Calculated properties

PBE run on ScFeRh in Imma finished: formation energy = -0.53 eV per atom
rVV10 run on MoWSe4 in P-6m2 finished: mean nearest-neighbor separation = 2.571 Å, lattice parameter along the a axis = 3.354 Å, unit-cell parameter c = 13.15 Å, mean distance d_avg of the 3 nearest atoms from the Se site = 2.571 Å
MACE-MPA-0 (machine-learned potential) run on PdAu4 in C2/m, +1.5% biaxial strain in the (010) plane finished: E(ε) − E(0) = 3.655 meV/atom, average in-plane stress (σxx + σyy)/2 (tensile > 0) = 2.288 GPa
PBE run on HfSiC2 in P3m1 (remark: doubtful) finished: reciprocal of the direction-averaged inverse hole effective mass = 1.329 m_0
PBE+D3(BJ) run on Sb2SSeI2, freestanding sheet, biaxially strained in plane by -3% finished: electron affinity = 4.28 eV
PBEsol run on FeNi2 in I4/mmm finished: lattice parameter along the a axis = 2.471 Å, unit-cell parameter c = 10.44 Å, density = 9.027 g/cm³, mean nearest-neighbor separation = 2.463 Å [measured: FeNi2 (awaruite, Pm-3m): density 8.1 g/cm³ (natural mineral, specific gravity, minor Co, S and SiO2)]
PBE run on LaCo6Ni6B6 in R-3m finished: largest local magnetic moment (spin contribution) = 0.150 Bohr magnetons
PBEsol run on Sc3GaO6 in R3 finished: lattice parameter along the a axis = 5.269 Å, unit-cell parameter c = 14.71 Å, density = 4.235 g/cm³, mean nearest-neighbor separation = 1.992 Å, distance from oxygen to the closest atom in its first coordination shell = 1.920 Å, distance from O to its farthest first-shell neighbor = 2.243 Å
PBE run on cubic SrRuO3 in Pm-3m finished: near-Fermi-level density of states (DOS, window half-width ≈ 0.2 eV) = 0.552 states/eV per atom, spin polarization near EF = 4.30 %, largest local magnetic moment (spin contribution) = 1.022 Bohr magnetons [measured: SrRuO3 (Pnma): ordered moment 1.4 μB (for Ru, neutron powder diffraction)]
MACE-MPA-0+D3(BJ) (machine-learned potential) run on cubic perovskite BiGaO3 finished: volume = 11.7 Å³ per atom
RPBE run on Heusler LiAg2In, uniaxially strained by +1% along [111] finished: near-Fermi-level density of states (DOS, window half-width ≈ 0.2 eV) = 0.281 states/eV per atom, avg. Fermi velocity vF = 12.35 10⁵ m/s
PBEsol run on A15 V3Pt in Pm-3n (remark: doubtful: it includes the strain energy of another functional's geometry) finished: formation energy = -0.44 eV per atom
HSE06 run on Ga2ScInO6 in R3, (0001)-plane biaxial strain: -3%, cell clamped out of plane finished: calculated band gap = 5.07 eV
PBE run on In3Al in P4/mmm finished: formation energy = 0.09 eV per atom
rVV10 run on alpha′-Ag3In in Pm-3m finished: Poisson's ratio from the Hill-averaged bulk and shear moduli = 0.385, vL (polycrystal) = 3.331 km s⁻¹, isotropic aggregate VS = 1.439 km s⁻¹, Debye characteristic temperature from elastic data = 180.2 K
PBE run on HfV3Se8 in P1, on the lattice of HfZr3Se8 finished: net magnetic moment μ = 0.26 Bohr magnetons per atom
PBEsol run on CoFe in P-3m1, biaxially strained by -1% in the (10-10) plane (remark: doubtful) finished: calculated band gap = 0.00 eV [measured: unstrained CoFe (phase not stated): band gap 0 eV (metallic, no gap)]
PET-OMAD-S (machine-learned potential) run on Mg6GaSb in P-6m2 (remark: without LO-TO splitting) finished: highest-frequency Γ mode without LO–TO splitting = 267 cm-1
PBE+U run on MnZnCl4 in Cmmm finished: net magnetic moment μ = 0.83 Bohr magnetons per atom
PBEsol run on α-Si3N4 in P31c, biaxially strained by -3.6% in the (0001) plane finished: lattice parameter along the a axis = 7.491 Å, unit-cell parameter c = 5.766 Å, density = 3.325 g/cm³, mean nearest-neighbor separation = 1.705 Å, distance from silicon to the closest atom in its first coordination shell = 1.691 Å, distance from Si to its farthest first-shell neighbor = 1.736 Å [measured: unstrained Si3N4 (α hexagonal, P31c): density 3.18 g/cm³ (theoretical density); unstrained Si3N4 (α, hexagonal, P31c): a = 7.8 Å]
r2SCAN run on LaNiGa2 in Cmmm, P = 6 GPa finished: near-Fermi-level density of states (DOS, window half-width ≈ 0.2 eV) = 0.639 states/eV per atom
MACE-MPA-0+D3(BJ) (machine-learned potential) run on Mg2TiSiO6 in Cm finished: softest optical mode frequency at q = 0 (negative if unstable) = 136.9 cm-1
LDA run on Ti2TaMoSi4 in Pmm2, (001)-plane biaxial strain: +1.5%, cell clamped out of plane finished: near-Fermi-level density of states (DOS, window half-width ≈ 0.2 eV) = 0.496 states/eV per atom
PBEsol run on GaS, sheet, +1.5% biaxial strain in its plane finished: E(ε) − E(0) = 3.572 meV/atom, mean in-plane stress (σxx + σyy)/2 (negative in compression) = 1.380 N/m